BLYP gives full-Heusler LiIrGa$_2$ (+1.5% (001) biaxial strain) a DOS near E$_F$ (about ±0.2 eV) of 0.440 states/eV per atom, a ⟨v$_F$⟩ of 7.158 10⁵ m/s, an elastic strain energy of 1.340 meV atom⁻¹ and an average in-plane stress (tensile positive) of 0.901 GPa.
PBE+D3(BJ) gives 1T-PtSe2 in P-3m1 (+2.4% biaxial strain in the (0001) plane) a DOS near E$_F$ (about ±0.2 eV) of 0.242 states/eV per atom, an elastic strain energy of 13.39 meV atom⁻¹ and an average in-plane stress (tensile positive) of 4.480 GPa.
DFT (LDA) predicts that TaTi$_2$VSi$_4$ in Pmm2, #25 (at 16 gigapascals) has a DOS near E$_F$ (about ±0.2 eV) of 0.563 states/eV per atom.
DFT (LDA) gives Nb$_4$VN$_5$ in I4/mmm, #139 a DOS near E$_F$ (about ±0.2 eV) of 0.592 states/eV per atom, a spin polarization near the Fermi level of 15.10 % and a maximum local spin moment of 0.929 μB.
DFT-PBEsol predicts that TiCoCuAl in P4mm (+1.6% biaxial strain in the (001) plane, other dimensions held) has a DOS near E$_F$ (about ±0.2 eV) of 0.744 states/eV per atom, a ⟨v$_F$⟩ of 2.900 10⁵ m/s, an elastic strain energy of 5.609 meV atom⁻¹ and an average in-plane stress (tensile positive) of 5.172 GPa.
DFT-r2SCAN predicts that NbAg in P4/nmm, #129 (-1% (001) biaxial strain) has a DOS near E$_F$ (about ±0.2 eV) of 0.746 states/eV per atom, a ⟨v$_F$⟩ of 4.255 10⁵ m/s, an elastic strain energy of 2.499 meV atom⁻¹ and an average in-plane stress (tensile positive) of -2.325 GPa.
DFT-r2SCAN gives a sheet of ZrTiSe3Te (remark: doubtful) a DOS near E$_F$ (about ±0.2 eV) of 0.204 states/eV per atom.
vdW-DF gives VNb in P2$_1$/m, #11 a DOS near E$_F$ (about ±0.2 eV) of 1.738 states/eV per atom, a ⟨v$_F$⟩ of 2.949 10⁵ m/s, an arithmetic mean of the Voigt and Reuss shear moduli of 24.03 GPa, a VRH-averaged elastic modulus E of 68.69 GPa, a Poisson's ratio (Hill) of 0.430 and a polycrystalline longitudinal sound velocity of 5.177 km s⁻¹. Measurements on VNb (alloy, Im-3m) find a shear modulus of 39.7 GPa (Hill average of constants from in-situ neutron diffraction), a Young's modulus of 109.7 GPa (Hill average of constants from in-situ neutron diffraction) and a Poisson's ratio of 0.381 (Hill average of constants from in-situ neutron diffraction).
DFT-r2SCAN predicts that FeCl$_2$ in R$\bar{3}$m, #166 has a DOS near E$_F$ (about ±0.2 eV) of 0.701 states/eV per atom, a ⟨v$_F$⟩ of 1.665 10⁵ m/s, a spin polarization near the Fermi level of -100 % and a maximum local spin moment of 3.608 μB. In experiments on FeCl2 (R-3m), the ordered moment is 4.4 μB (hexagonal, for Fe, neutron diffraction).
DFT-PBEsol predicts that ZnWO3 in R-3c has a DOS near E$_F$ (about ±0.2 eV) of 0.383 states/eV per atom.
AM05 gives bcc Fe in Im$\bar{3}$m, #229 a DOS near E$_F$ (about ±0.2 eV) of 0.935 states/eV per atom, a ⟨v$_F$⟩ of 4.140 10⁵ m/s, a spin polarization near the Fermi level of 46.20 %, an arithmetic mean of the Voigt and Reuss shear moduli of 99.42 GPa, a VRH-averaged elastic modulus E of 258.1 GPa and an elastic constant C$_{11}$ of 308.4 GPa. Measurements on it find a shear modulus of 81.6 GPa (293 K), a Young's modulus of 210 GPa (welded) and a C11 of 237 GPa (bcc, 250 K).
r2SCAN+rVV10 predicts that α′-Ag$_3$In has a DOS near E$_F$ (about ±0.2 eV) of 0.293 states/eV per atom and a ⟨v$_F$⟩ of 12.78 10⁵ m/s.
DFT-PBEsol gives NaCl-type SnSb (+1.6% (001) biaxial strain) a DOS near E$_F$ (about ±0.2 eV) of 0.469 states/eV per atom, a ⟨v$_F$⟩ of 13.16 10⁵ m/s, an elastic strain energy of 6.784 meV atom⁻¹ and an average in-plane stress (tensile positive) of 2.272 GPa.
DFT-PBE predicts that IrPt in C2/m (at 6 GPa) has a DOS near E$_F$ (about ±0.2 eV) of 1.268 states/eV per atom and a ⟨v$_F$⟩ of 3.949 10⁵ m/s.
DFT-PBE gives PdNi$_6$ in Immm, #71 (+1.6% (010) biaxial strain) a DOS near E$_F$ (about ±0.2 eV) of 1.589 states/eV per atom, a spin polarization near the Fermi level of -79.82 % and a maximum local spin moment of 0.713 μB.
DFT-PBEsol predicts that Sn3Ge7 in R3m (+1.5% biaxial strain in the (0001) plane) has a DOS near E$_F$ (about ±0.2 eV) of 0.107 states/eV per atom, an elastic strain energy of 4.542 meV atom⁻¹ and an average in-plane stress (tensile positive) of 1.627 GPa.